Calculated properties

Fe4O5 in Cmcm
functional: DFT (r2SCAN)
remark: not the ground state
largest local spin magnetic moment μ_spin: 3.775 μ_B

trigonal NiAgCu2 in P-3m1
functional: DFT-PBEsol
remark: doubtful
largest local spin magnetic moment μ_spin: 0.189 μ_B
Drude plasma energy ħω_p averaged over directions: 6.308 eV
ab-plane unscreened plasma frequency: 6.529 eV
ħω_p,c: 5.841 eV

orthorhombic V2AgO4 in Pmma
functional: DFT (r2SCAN)
largest local spin magnetic moment μ_spin: 1.740 μ_B

orthorhombic Li2CdCrF7 in Ima2
functional: DFT (r2SCAN)
largest local spin magnetic moment μ_spin: 2.860 μ_B

orthorhombic Pb2FeNbO6 in Pmm2, spins alternating (010) planes
functional: LAK
largest local spin magnetic moment μ_spin: 4.110 μ_B
measured: PbFe0.5Nb0.5O3 (alloy, rhombohedral perovskite, R3): ordered moment 2.55 μB (polycrystal, for Fe, 4.2 K, neutron diffraction)

2H-BaMnO3 in P6_3/mmc, -1.5% biaxial strain in the (0001) plane
functional: DFT-PBEsol
largest local spin magnetic moment μ_spin: 2.664 μ_B
E_strained − E_unstrained: 4.686 meV atom⁻¹
mean in-plane normal stress in the tension-positive convention: -3.573 GPa
measured: unstrained BaMnO3 (P63/mmc): ordered moment 1.31 μB (for Mn, 1.7 K, neutron powder diffraction)

hexagonal Ba4V2O9 in P6_3/m
functional: DFT (r2SCAN)
largest local spin magnetic moment μ_spin: 0.000 μ_B

CoBr2, 2D form
functional: hybrid DFT (HSE06)
largest local spin magnetic moment μ_spin: 2.625 μ_B

tetragonal La2FeTiO6 in P4/mmm
functional: DFT-PBEsol
remark: doubtful
largest local spin magnetic moment μ_spin: 1.658 μ_B

tetragonal Ca2HfRuO6 in P4/mmm
functional: HSEsol
remark: doubtful
largest local spin magnetic moment μ_spin: 1.238 μ_B

trigonal Gd2O2Se in P-3m1, +1.5% uniaxial strain along [0001]
functional: SCAN
largest local spin magnetic moment μ_spin: 6.838 μ_B

rhombohedral BiFeO3 in R3c, at 8 GPa
functional: PBEsol+U
largest local spin magnetic moment μ_spin: 4.265 μ_B
measured: BiFeO3 (R3c): ordered moment 3.9 μB (for Fe, give or take 0.2, including the spin that spreads onto neighbouring oxygen, at 5 K, by inelastic neutron scattering, on a single crystal)

orthorhombic Na2CoGe2O6 in Fdd2
functional: PBE+U
largest local spin magnetic moment μ_spin: 2.680 μ_B

tetragonal Sr3FeWO7 in I4mm, +3.6% shear strain between [001] and [110]
functional: DFT-PBE
largest local spin magnetic moment μ_spin: 3.307 μ_B
E_strained − E_unstrained: 2.858 meV atom⁻¹
tangential stress: 1.829 GPa

hexagonal Eu2AgCuSb2 in P-6m2
functional: DFT-PBE
largest local spin magnetic moment μ_spin: 7.016 μ_B

BaNiP2O7 in P-1
functional: DFT (r2SCAN)
largest local spin magnetic moment μ_spin: 1.720 μ_B

H2MnO2 in C2/m, -1% uniaxial strain along [100]
functional: LAK
largest local spin magnetic moment μ_spin: 4.555 μ_B
measured: unstrained H2MnO2 (P-3m1): ordered moment 4.95 μB (powder, for Mn, low-temperature magnetic structure determination)

orthorhombic HfTi2TaO8 in Cmmm
functional: DFT-PBE
largest local spin magnetic moment μ_spin: 0.310 μ_B

cubic Co3O4, at 3 GPa
functional: DFT-PBE
largest local spin magnetic moment μ_spin: 2.270 μ_B
measured: Co3O4 (normal spinel, Fd-3m) at ambient pressure: ordered moment 3.02 μB (for Co)

RbKFe2F8 in Pmmn
functional: DFT (r2SCAN)
largest local spin magnetic moment μ_spin: 4.250 μ_B

tetragonal MnSbO3 in P4mm
functional: rev-vdW-DF2
largest local spin magnetic moment μ_spin: 3.270 μ_B

hexagonal La2Co12As7 in P-6
functional: DFT-PBE
largest local spin magnetic moment μ_spin: 1.110 μ_B

orthorhombic CdNiVO4 in Cmcm
functional: PBE+U
largest local spin magnetic moment μ_spin: 1.750 μ_B

EuNb2O6 in P4/mmm, -1% uniaxial strain along [001]
functional: DFT-PBEsol
largest local spin magnetic moment μ_spin: 6.414 μ_B
E_strained − E_unstrained: 1.648 meV atom⁻¹
σ (uniaxial, tension positive): -3.741 GPa

orthorhombic Mg7EuRu4Fe in Imm2
functional: PBE+U
largest local spin magnetic moment μ_spin: 6.750 μ_B

monoclinic Cu2CrMnO4 in C2/c
functional: PBE+U
largest local spin magnetic moment μ_spin: 4.500 μ_B

tetragonal Ba2VNbO6 in P4/mmm, -0.75% uniaxial strain along [001]
functional: MS2
remark: doubtful
largest local spin magnetic moment μ_spin: 1.596 μ_B

K3MoF6 in Fm-3m, at 15 GPa
functional: HSE06@PBE
largest local spin magnetic moment μ_spin: 2.419 μ_B

rhombohedral MnB2ZrO6 in R-3, on the lattice of MgB2ZrO6
functional: DFT-PBEsol
largest local spin magnetic moment μ_spin: 4.366 μ_B

HfWTi2O8 in Pmmm
functional: SCAN
largest local spin magnetic moment μ_spin: 0.920 μ_B

monoclinic EuZnAlP2 in P2_1/m
functional: DFT-PBE
largest local spin magnetic moment μ_spin: 6.549 μ_B

tetragonal BaRuO2Se in P4/mmm, at 15 GPa
functional: LAK
remark: doubtful
largest local spin magnetic moment μ_spin: 1.713 μ_B